formula & symmetry & case & theory & remark & result & lab value \\
\hline
Cd$_2$FeGaO$_5$ & Cc, no. 9 & - & PBE+U & - & length of lattice vector a 15.52 Å; unit-cell parameter b 5.702 Å; c 5.506 Å; β (conventional cell) 110.6 degrees & - \\
CSi$_{13}$ & R3, no. 146 & - & DFT (r2SCAN) & - & stiffness matrix element C13 45.54 GPa; stiffness matrix element C33 232.3 GPa; stiffness matrix element C44 69.89 GPa; Poisson's ratio (Hill) 0.209; H$_V$ (empirical estimate) 11.62 GPa; longitudinal sound velocity v$_l$ (polycrystalline) 9.266 km s⁻¹ & - \\
Ti$_2$TaVC$_4$ & C2/m, no. 12 & under biaxial strain of -4.5% in the (001) plane, other dimensions fixed & DFT (PBEsol) & - & mean NN distance 2.047 Å; smallest first-neighbour distance of titanium 2.045 Å; longest Ti bond length in the first coordination shell 2.180 Å & - \\
KBiHf$_2$O$_6$ & I$\bar{4}$2m, no. 121 & - & DFT (r2SCAN) & - & theoretical density 8.624 g/cm^3; mean NN distance 2.183 Å; length of lattice vector a 5.693 Å; c 8.330 Å; ⟨d⟩ from the Bi site to its 4 NNs 2.399 Å & - \\
ordered In$_{0.5}$Ga$_{0.5}$S & - & sheet, in-plane ε$_{xx}$ = ε$_{yy}$ = +2% & DFT (PBE) & - & effective mass of electrons 0.21 m0 & - \\
Ti$_3$Zn & Pm$\bar{3}$m, no. 221 & - & DFT (r2SCAN) & - & stiffness matrix element C44 62.35 GPa; Poisson's ratio (Hill) 0.292; longitudinal sound velocity v$_l$ (polycrystalline) 5.933 km s⁻¹; speed of sound (shear waves, polycrystal) 3.217 km s⁻¹; Debye temperature from elastic constants 424.1 K & - \\
MgSi$_2$O$_4$ & Imma, no. 74 & - & DFT-LDA & - & effective mass of electrons 0.57 m0 & - \\
antiperovskite Ca$_3$NSb & - & - & DFT (PBEsol) & - & theoretical density 3.817 g/cm^3; mean NN distance 2.605 Å; length of lattice vector a 4.811 Å; ⟨d⟩ from the Sb site to its 12 NNs 3.402 Å & a = 4.854 Å (powder X-ray diffraction) \\
ordered PbGe$_{0.5}$Si$_{0.5}$O$_4$ & Pmmm, no. 47 & - & SevenNet-l3i5 (machine-learned potential) & without LO-TO splitting & top zone-centre optical mode 733 1/cm & - \\
ordered Sn$_{0.5}$Ge$_{0.5}$Bi$_2$Te$_4$ & - & sheet, uniaxially strained in-plane by +1%, normal to a shortest lattice vector & optB86b-vdW & doubtful: the k-points may have missed a band edge, or a crossing of bands & valence band maximum below the vacuum level 5.26 eV & - \\
Pt$_3$RuGe$_2$Si$_2$ & Pm, no. 6 & - & MACE-MPA-0 (machine-learned potential) & - & heat of formation -0.57 eV/atom & - \\
CsGaOS & Pmm2, no. 25 & cell parameters taken from CsInOS & DFT (PBE) & - & mean NN distance 2.364 Å; ⟨d⟩ from the Ga site to its 2 NNs 2.058 Å & - \\